First-principles data

silicon carbide in I2_12_12_1 / r2SCAN meta-GGA / θ_D from the mean sound velocity: 1002 K [measured: SiC (adamantine): Debye temperature 1185 K (single crystal)]
Rb4SiCN4 in C2/m / DFT (PBEsol) / θ_D from the mean sound velocity: 205.0 K
PtMg2Si in P6_3/mmc / r2SCAN meta-GGA / D_calc: 6.697 g/cm³ / mean NN distance: 2.641 angstrom / cell length a: 4.275 angstrom / cell parameter along the c axis: 8.517 angstrom / mean Si-site bond distance (CN = 3): 2.468 angstrom [measured: a = 4.254, c = 8.542 Å (diffraction)]
Ga2Te3 in Cc / DFT-LDA / average volume per atom: 29.4 A^3/atom
Ni2Pt7 in P-31m, at p = 5 GPa / r2SCAN meta-GGA (remark: without LO-TO splitting) / highest-frequency Γ mode without LO–TO splitting: 212 cm⁻¹
spinel CdIn2O4 in Fd-3m / PBE0 (remark: without LO-TO splitting) / highest-frequency Γ mode without LO–TO splitting: 612 cm⁻¹
alpha-beryllium iodide / PET-MAD-S 1.6+D3(BJ) (machine-learned potential) / average volume per atom: 33.7 A^3/atom [measured: volume 34.29 Å³/atom (diffraction)]
Rh2Ru4NbTa in P4/mmm / WC / computed band gap E_g: 0.00 eV
AuAgS in P2_1/m, (100) biaxial strain, ε = +1% / MN15-L / computed E_g^dir: 0.300 eV
Al2TiSr3O9 in P-3m1 / MACE-MPA-0 (machine-learned potential) / lowest ω_opt(Γ) (< 0 if imaginary): 107.2 cm⁻¹
In3Cu2TiZr2 in Amm2 / optB86b-vdW (remark: doubtful: it includes the strain energy of another functional's geometry) / heat of formation: -0.22 eV/atom
Ta2ZnCaN2O4 in I-42m / mBEEF (remark: doubtful: the cell and its end members may not have kept one structure) / enthalpy of mixing ΔH_mix from the I4/mcm end members CaTaNO2 and ZnTaNO2: -2.751 meV per atom
Al3InP2As2 in P-4m2, +2% [110] uniaxial strain / DFT-LDA / computed band gap E_g: 1.14 eV
AlCu2Ta in P4mm / DFT-LDA / average volume per atom: 13.3 A^3/atom
ordered BaGa0.5Al3.5 in P-4m2 / OFR2 / heat of formation: -0.32 eV/atom
Zr3Se2 in I4/mmm / rVV10 / mean density of states in a window of roughly ±0.4 eV centred on E_F: 0.587 states/eV per atom
Al6Ru3Ti2Hf in Imm2 / PBEsol0 / computed band gap E_g: 1.37 eV
Ge3Sn in R-3m / HISS+SOC / computed band gap E_g: 0.00 eV
Zn2BeTe3 in Imm2 / optB88-vdW / average volume per atom: 27.0 A^3/atom
LiAlS2 in P-4m2 / PET-OMAD-S (machine-learned potential) / lowest ω_opt(Γ) (< 0 if imaginary): 132.2 cm⁻¹
TiHfSi in Ima2 / DFT (PBEsol) / average volume per atom: 16.7 A^3/atom
Ge3Si11 in R3m / r2SCAN meta-GGA / lowest ω_opt(Γ) (< 0 if imaginary): 55.96 cm⁻¹
lithium azide in R-3m / BLYP+D3(BJ) (remark: without LO-TO splitting) / highest-frequency Γ mode without LO–TO splitting: 2109 cm⁻¹ [measured: LiN3 (C2/m): highest zone-centre phonon 2092 cm⁻¹ (infrared-active asymmetric azide stretch)]
Zn2Sn2AsBi3 in C2 / DFT-LDA / average volume per atom: 30.4 A^3/atom